First-principles data

Formula & Symmetry & System & Method & Remark & Net moment [μB per atom] & experimental value \\
\hline
Pt2Co5Mn & I4/mmm & - & PBEsol & - & 1.45 & - \\
NaFe2BiO6 & R3 & - & AM05 & - & 0.69 & - \\
FeSc5S6 & P-31m & - & HSE06 & not the ground state & 0.18 & - \\
Al3Rh2Mn & P4/mmm & in the MnCo2Al3 lattice & HSE06 & - & 0.51 & - \\
Sc4RhIn & P4/mmm & on the lattice of Hf4RhIn & r2SCAN+D3(BJ) & - & 0.42 & - \\
CaNi4O8 & R-3m & -0.5% uniaxial strain along [0001] & PBEsol+SOC & - & 0.14 & - \\
VK2I3F & Immm & - & PBEsol+SOC & - & 0.43 & - \\
FeEu2H6 & Fm-3m & under biaxial strain of -1% in the (001) plane & N12 & - & 1.56 & - \\
PtMn3 & Pm-3m & under biaxial strain of +1% in the (110) plane & WC & - & 0.49 & - \\
Sr2Co2GaGe & P4mm & on the lattice of Sr2Ir2GaGe & optB86b-vdW & - & 0.11 & - \\
NiAgScMg & F-43m & in the MgScPdNi lattice & SOGGA & - & 0.00 & - \\
Mg4Mn4Si3Ge & I4mm & +1.5% uniaxial strain along [110] & rev-vdW-DF2 & not the ground state; doubtful: the result may owe much to the strain of another method's geometry & 0.68 & - \\
AlCo2Ti & Fm-3m & in the TiAg2Al lattice & LDA & - & 0.25 & unstrained AlCo2Ti (L2_1, Fm-3m): saturation moment per atom = 0.175 μB \\
TiCo2Ge & Fm-3m & - & MS1 & - & 0.50 & saturation moment per atom = 0.4975 μB (polycrystal, 2 K, SQUID-VSM saturation magnetization) \\
Pd6VTiSc4 & C2/m & - & rMS-RPBEl & - & 0.23 & - \\
NiVBaP2 & I-4m2 & - & TM & - & 0.20 & - \\
ScPt2Ni & Cmmm & - & HSE06 & - & 0.20 & - \\
CoPt4Zn & P4/mmm & - & r2SCAN & - & 0.47 & - \\
CoRh5 & P4/mmm & - & BLYP+SOC & - & 0.00 & - \\
Ni4PdFe & F-43m & - & PBEsol & doubtful & 0.90 & - \\
L12 GaFe3 & - & - & optB86b-vdW & - & 1.72 & - \\
TiCrSiC3 & P3m1 & in the WTiSiC3 lattice & HSE06 & - & 0.33 & - \\
InMnCo2 & Fm-3m & - & HSE06 & - & 1.94 & - \\
ZnFe2MnN & P4/mmm & - & optB88-vdW & - & 0.82 & - \\
CoFeTaSi & F-43m & - & PBEsol & - & 0.50 & - \\
KMnSe2 & I-4m2 & on the lattice of KMnTe2 & PBEsol+SOC & - & 1.00 & - \\
AlNiCo2 & P4/mmm & - & optB88-vdW & - & 0.69 & - \\
Al2CuCo3 & P4mm & - & PBEsol & - & 0.42 & - \\
Au5Mn & P-62m & under 3 GPa & HSE06 & - & 0.77 & - \\
KGdTe2 & R-3m & +1.6% uniaxial strain along [0001] & HSE06 & - & 1.75 & - \\
VPtS3Te & P3m1 & on the lattice of SnPtS3Te & PBEsol+SOC & - & 0.21 & - \\
MnVCs2F6 & Fm-3m & in the Rb2VMnF6 lattice & LAK & - & 0.20 & - \\